DFT results

When W2NbCN2 (P3m1, #156) is calculated with DFT (r2SCAN), the formation energy is -0.5 eV per atom.

We ran DFT (PBEsol) on BaCd3F8 (Pm-3m) and found that its mean electronic relative permittivity is 2.779, its long-wavelength refractive index (mean over directions) is 1.667 and its birefringence (extraordinary less ordinary index) is 0.000.

We ran DFT-LDA on rock salt RbI (Fm-3m, #225) and found that its volume is 45 Å³ per atom. Measurements on RbI (Fm-3m) find a volume of 49.21 Å³/atom (diffraction).

We ran DFT (PBE) on NbIr (P4/mmm, #123) and found that its resistivity times mean free path, ρλ (in the basal plane) is 5.561 10⁻¹⁶ Ω m² and its resistivity times mean free path, ρλ (along c) is 6.028 10⁻¹⁶ Ω m².

We ran DFT (PBEsol) on Nb2CP (P63/mmc, #194) and found that its resistivity from phonons at 300 K (in the basal plane) is 16.27 μΩ cm, its resistivity from phonons at 300 K (along c) is 14.26 μΩ cm, its electron-phonon coupling constant λ is 0.399 and its electrons' mean free path at 300 K is 8.543 nm.

We ran LDA (VWN) on BeZnS2 (P-4m2, #115) (uniaxially strained by -2.4% along [001]) and found that its hole mass (harmonic mean over directions) is 0.424 m_e.

When rock-salt NbC (Fm-3m) is calculated with DFT-LDA, the volume is 11 Å³ per atom. Experimentally, it has a volume of 11.16 Å³/atom (diffraction).

When gray tin (Sn) is calculated with DFT (PBEsol), the lattice constant a is 6.538 Å, the density is 5.642 g/cm³, the mean distance to the nearest neighbour is 2.831 Å and the mean distance from Sn to its 4 nearest neighbours is 2.831 Å. Measurements on it find a = 6.49 Å (grey, 293 K) and a density of 5.75 g/cm³ (grey tin, 293 K).

We ran DFT (r2SCAN) on Zr2HfN3 (P-3m1) and found that its bulk modulus is 267 GPa.

When LiI (Fm-3m, #225) is calculated with DFT (PBEsol), the shear modulus (Hill average) is 15.07 GPa, the Young's modulus (Hill average) is 37.03 GPa, the elastic constant C11 is 42.76 GPa, the elastic constant C12 is 12.69 GPa, the elastic constant C44 is 15.10 GPa and the highest zone-centre vibration of the computed cell is 173.1 cm⁻¹. Measurements on it find a shear modulus of 10.89 GPa (NaCl structure, polycrystal, 298 K, Voigt-Reuss-Hill average of single-crystal constants, from single-crystal elastic constants), a Young's modulus of 27.45 GPa (NaCl structure, polycrystal, 298 K, Voigt-Reuss-Hill average of single-crystal constants, from single-crystal elastic constants), a C11 of 28.5 GPa (rock salt, single crystal), a C12 of 14 GPa (300 K) and a C44 of 14 GPa (rocksalt, 298 K, room-temperature data).

We ran DFT (PBEsol) on InSb and found that its bulk modulus is 43 GPa. Measurements on it find a bulk modulus of 47 GPa (zincblende).

We ran DFT (r2SCAN) on Hf2Li (I4/mmm, #139) and found that its volume is 21 Å³ per atom.

We ran DFT-LDA on cuprite Cu2O ((001) in-plane biaxial strain of +1.5%) and found that its energy relative to the unstrained cell is 0.739 meV/atom and its mean in-plane stress, positive in tension is 0.655 GPa.

We ran GW (G0W0@PBE) on Li3Sb (Fm-3m) and found that its computed band gap is 1.3 eV. In the lab, it shows a band gap of 1.25 eV (β).

We ran DFT (PBEsol) on NaCl-type MgSe (at 3 GPa) and found that its bulk modulus is 77 GPa. Experiment gives MgSe (Fm-3m) a bulk modulus of 62.8 GPa (powder, energy-dispersive X-ray diffraction under pressure).

When O3-NaRhO2 (R-3m) is calculated with DFT (PBEsol), the computed smallest direct gap is 1.366 eV. In experiments on it, the band gap is 1.8 eV (298 K, UV-vis diffuse reflectance).

We ran PET-OMat-S+D3(BJ) (machine-learned potential) on Ga2AlP2As (Cm) and found that its volume is 21 Å³ per atom.

When rock-salt BaS (Fm-3m) (+1.6% biaxial strain in the (001) plane) is calculated with PET-OMat-S+D3(BJ) (machine-learned potential), the volume is 33 Å³ per atom. Experiment gives unstrained BaS (Fm-3m) a volume of 32.58 Å³/atom (diffraction).

When vacancy-ordered double perovskite Cs2SnCl6 (Fm-3m) is calculated with DFT (PBEsol), the volume is 31 Å³ per atom. Experiment gives Cs2SnCl6 (Fm-3m) a volume of 30.97 Å³/atom (diffraction).

We ran PET-OMAD-S (machine-learned potential) on KNaTe (P4/nmm) and found that its volume is 34 Å³ per atom. As measured, KNaTe (Pnma) has a volume of 33.78 Å³/atom (diffraction).

When ZnTe is calculated with PET-OMAD-S (machine-learned potential), the longitudinal speed of sound in a polycrystal is 3.748 km/s, the transverse speed of sound in a polycrystal is 2.025 km/s and the elastic Debye temperature is 221.6 K. In experiments on it, the longitudinal speed of sound is 3.8 km/s (298 K) and the Debye temperature is 223 K.

When Y4SeS3 (Pm-3m) is calculated with DFT-LDA, the bulk modulus is 106 GPa.

We ran LAK on LaAgSb2 (P4/nmm) (remark: doubtful: it includes the strain energy of another functional's geometry) and found that its formation energy is -0.7 eV per atom.

When GaAlAs2 (P3m1) (at 4 GPa) is calculated with DFT (PBEsol), the volume is 22 Å³ per atom.

When zinc-blende GaP (F-43m) is calculated with DFT (r2SCAN), the hole mass (harmonic mean over directions) is 0.224 m_e. In the lab, it shows a hole mass of 0.6 m_e (weighted average).

When Zr3MoN4 (P-6m2, #187) is calculated with DFT (PBEsol), the density of states within about 0.2 eV of the Fermi level is 0.548 states/eV per atom, the shear modulus (Hill average) is 117.3 GPa, the Young's modulus (Hill average) is 309.1 GPa, the elastic constant C11 is 449.0 GPa, the elastic constant C12 is 196.3 GPa and the elastic constant C13 is 187.3 GPa.

When V3Cr (Fm-3m, #225) is calculated with SCAN, the volume is 13 Å³ per atom.

We ran PET-MAD-S 1.6 (machine-learned potential) on TaWRuC (P-6m2, #187) and found that its volume is 13 Å³ per atom.

When HfTaC2 (P4/mmm) is calculated with DFT (r2SCAN), the volume is 12 Å³ per atom.

When Heusler MgNi2Sn is calculated with PET-OMAD-S (machine-learned potential), the shear modulus (Hill average) is 49.13 GPa, the Young's modulus (Hill average) is 129.8 GPa, the elastic constant C11 is 150.0 GPa, the elastic constant C12 is 105.7 GPa, the elastic constant C44 is 83.06 GPa and the Poisson's ratio (Hill average) is 0.320.

We ran DFT (r2SCAN) on CaCd2P2 (P-3m1, #164) and found that its electron effective mass is 0.14 electron masses.

When BaCd (Pm-3m, #221) is calculated with DFT (PBEsol), the bulk modulus is 24 GPa.